With r²SCAN+D3(BJ)-ATM, we obtain for ZrSiC2 [P3m1, no. 156] (+1.6% biaxial strain in the (0001) plane, other dimensions held) (remark: doubtful) a direction-averaged optical dielectric constant of 12.45 and an isotropically averaged refractive index n(λ → ∞) of 3.529. With r²SCAN, we obtain for AlInO3 [P63/mmc, no. 194] (+1% uniaxial strain along [0001], other dimensions held) a direction-averaged optical dielectric constant of 3.655, an isotropically averaged refractive index n(λ → ∞) of 1.912 and a birefringence n_∥ − n_⊥ relative to the optic axis of -0.060. Calculations on ZnMgTe2 [P3m1, no. 156] (+3% biaxial strain in the (11-20) plane) with GGA-PBEsol (remark: doubtful) yield a direction-averaged optical dielectric constant of 7.336 and an isotropically averaged refractive index n(λ → ∞) of 2.708. In the lab, unstrained AlN (P63mc) shows an electronic permittivity of 4.6. In the lab, unstrained AlN (wurtzite, P63mc) shows a refractive index of 2.15 (300 K, infrared). Calculations on layered hexagonal aluminium nitride (+2.4% uniaxial strain along [0001], other dimensions held) with GGA-PBE yield a direction-averaged optical dielectric constant of 4.733, an isotropically averaged refractive index n(λ → ∞) of 2.176 and a birefringence n_∥ − n_⊥ relative to the optic axis of 0.145. Calculations on CuAu-ordered AlGaAs2 [P-4m2] with GGA-PBE (remark: doubtful) yield a direction-averaged optical dielectric constant of 12.10. Calculations on In2CuLiS4 [I-4, no. 82] with GGA-PBE (remark: doubtful) yield a direction-averaged optical dielectric constant of 7.372 and an isotropically averaged refractive index n(λ → ∞) of 2.715. In experiments on CuI (F-43m) at ambient pressure, the electronic permittivity is 5.5 (optical dielectric constant). Calculations on marshite (copper monoiodide) (at 4 GPa) with GGA-PBE yield a direction-averaged optical dielectric constant of 6.481. Calculations on Al2GaInN4 [I-4, no. 82] (at 5 GPa) with r²SCAN yield a direction-averaged optical dielectric constant of 5.103. As measured, ScN (Fm-3m) has an electronic permittivity of 8.3 (film, spectroscopic ellipsometry) and a refractive index of 2.46. With GGA-PBE, we obtain for h-scandium(III) nitride (started as wurtzite) (remark: doubtful) a direction-averaged optical dielectric constant of 8.150 and an isotropically averaged refractive index n(λ → ∞) of 2.855. Calculations on Ba2PCl [R-3m, no. 166] (-1.5% biaxial strain in the (10-10) plane) with GGA-PBEsol (remark: doubtful) yield a direction-averaged optical dielectric constant of 6.075 and an isotropically averaged refractive index n(λ → ∞) of 2.465. With GGA-PBEsol, we obtain for MgBr2 (magnesium dibromide) [P42/mnm, no. 136] a direction-averaged optical dielectric constant of 3.660. With LDA, we obtain for ZnMgO2 [R-3m, no. 166] (+2% uniaxial strain along [0001], other dimensions held) a direction-averaged optical dielectric constant of 4.215, an isotropically averaged refractive index n(λ → ∞) of 2.053 and a birefringence n_∥ − n_⊥ relative to the optic axis of -0.027. Measurements on unstrained FeS2 (Pa-3) find an electronic permittivity of 19.8 (298 K). Measurements on unstrained FeS2 (pyrite type, Pa-3) find a refractive index of 2.5 (at 496 nm). With LDA, we obtain for orthorhombic ferrous disulfide (+1% biaxial strain in the (001) plane) (remark: doubtful) a direction-averaged optical dielectric constant of 21.02 and an isotropically averaged refractive index n(λ → ∞) of 4.584. Calculations on InScN2 [P-3m1, no. 164] (-1.2% uniaxial strain along [0001]) with GGA-PBE (remark: doubtful) yield a direction-averaged optical dielectric constant of 10.19 and an isotropically averaged refractive index n(λ → ∞) of 3.192. Calculations on SnF2 (tin difluoride) [P41212, no. 92] (+2% biaxial strain in the (110) plane) with r²SCAN yield a direction-averaged optical dielectric constant of 2.983 and an isotropically averaged refractive index n(λ → ∞) of 1.727. Experimentally, ZnO (P63mc) has an electronic permittivity of 3.72. With GGA-PBE, we obtain for ZnO (zinc monoxide) (remark: doubtful) a direction-averaged optical dielectric constant of 5.559.